DFT results

Compound	Symmetry	System	Functional	Remark	Result	experiment
LiZnPTe2Se2	C2	-	r2SCAN	-	electron effective mass 0.69 m_e	-
argutite (germania)	-	(001) facet, 7.3 Å film	PBE	-	conduction band minimum below the vacuum level 6.57 eV	-
(11-20)-oriented NiZnInBi surface	P3m1	8.6 Å film	AM05	-	WF 4.01 eV	-
trigonal selenium	P3121	neutral vacancy, under +3% of biaxial strain in the (0001) plane, 27-atom cell	PBE0@PBE	doubtful	calculated width of the largest electronic gap close to EF 1.143 eV; calculated HOMO-LUMO energy gap ΔEHL 1.143 eV	undoped Se (hexagonal selenium, P3121): band gap = 1.8 eV (quoted experimental value)
Sr3TaNb2O9	P-3m1	-	r2SCAN+rVV10	-	mean density of states in a window of roughly ±0.4 eV centred on EF 0.228 states/eV per atom; formation energy referenced to the Pm-3m phases of SrTaO3 and SrNbO3 -8.388 meV per atom	-
Ni3RuSi8	Pm-3m	neutral nickel vacancy, 24-atom cell	PBE	-	average outward breathing displacement of the defect's nearest neighbours -0.006 angstrom; largest displacement of a host atom 0.339 angstrom	-
GeSiO4	P21	-	r2SCAN	-	lattice parameter a 4.972 angstrom; b-axis length 5.005 angstrom; cell parameter along the c axis 6.967 angstrom; mass density 3.155 g/cm^3; average distance from each atom to its closest neighbor 1.659 angstrom; lattice parameter β (conventional cell) 90.16 °	-
orthorhombic tungsten ditelluride	-	-	rVV10	-	mean density of states in a window of roughly ±0.4 eV centred on EF 0.295 states/eV per atom	-
LaLuO3 (lanthanum lutetium oxide)	P3m1	(11-20) facet, 3.8 Å film	PBEsol	doubtful: it includes the strain energy of another functional's geometry	E_surf 1.01 J m-2	-
ScGe2SbS5	P3m1	free-standing 2D crystal, 1 layer	LDA	-	calculated band gap 0.83 eV	-
Al2Cd	I4/mmm	neutral aluminum-on-cadmium antisite, 27-atom cell	r2SCAN	-	mean density of states in a window of roughly ±0.4 eV centred on EF 0.373 states/eV per atom	-
Ba3Sr3Pb2SO	I-42m	-	revTPSS	doubtful: it includes the strain energy of another functional's geometry	formation energy from the elements -1.23 eV atom⁻¹	-
BiSb3Se6	Cm	-	rev-vdW-DF2	-	formation energy from the elements -0.30 eV atom⁻¹	-
Zn2SSe	R3m	-	HSE06@PBE	-	calculated width of the largest electronic gap close to EF 2.371 eV; calculated HOMO-LUMO energy gap ΔEHL 2.371 eV	-
Y4InAlN6	P3m1	neutral yttrium vacancy (site 1 of 4), 36-atom cell	PBEsol	-	average outward breathing displacement of the defect's nearest neighbours 0.182 angstrom; largest displacement of a host atom 0.189 angstrom	-
Hf2Ge	I4/mcm	-	r2SCAN	-	mean density of states in a window of roughly ±0.4 eV centred on EF 0.368 states/eV per atom	-